Simulation summary

[HSE06 hybrid DFT] W9SnPt17 (space group Imm2): electronic density of states near the Fermi level (within about 0.4 eV) = 0.425 states/eV per atom
[DFT (PBEsol)] RbCuCl3 (space group I4/mmm): cell volume per atom = 23 Å³ per atom; vs experimental value: RbCuCl3 (Pbcn): volume = 25.63 Å³/atom (diffraction)
[DFT-LDA] Ru3CoNi2Al6 (space group I4/mmm), neutral nickel vacancy, relative to the pure elements, supercell of 24 atoms (remark: doubtful: it includes the strain energy of another functional's geometry): E_form = 2.0 eV
[HSE06 hybrid DFT] HfRh6Si4 (space group P-6m2), ruthenium replacing rhodium (5-fold site), sublattice concentration 1/18: electronic density of states near the Fermi level (within about 0.4 eV) = 0.265 states/eV per atom
[PET-MAD-S 1.6 (machine-learned potential)] Au4Si (110) surface (space group I-42m), slab thickness = 12.0 Å: surface energy per unit area = 0.9 J/m²
[rev-vdW-DF2] LaAuZnAs2 (space group P3m1): theoretical VBM–CBM gap = 0.0 eV
[r2SCAN meta-GGA] Sc2RuBi (space group P4/mmm), hafnium replacing scandium, sublattice concentration 1/16: lattice parameter along the a axis = 3.264 Å, c-axis length = 7.936 Å, average distance from the dopant site to its 13 nearest neighbors = 3.116 Å, relative change in mean atomic volume = 0.002 %
[r2SCAN+rVV10] Hf2PdAl3 (space group P63/mmc), tin replacing aluminum, sublattice concentration 1/18: substitutional energy = 0.7 eV
[DFT (PBEsol)] CdHgOSe (100) surface (space group Pca21), slab thickness = 6.7 Å: ionization potential = 5.5 eV
[SevenNet-0 (machine-learned potential)] TaPd9Zn2 (space group P4/mmm), neutral Pd-on-Ta antisite, 48-atom cell, from the pure elements: E_form = 1.7 eV
[r2SCAN meta-GGA] ScSeCl (space group Pmmn), freestanding sheet, N = 3 layers: orientationally averaged effective hole mass (harmonic average) = 0.369 m₀
[r2SCAN+SOC] Ba3ZnN2O (110) surface (space group P4/mmm), slab thickness = 8.6 Å: surface energy per unit area = 0.4 J/m²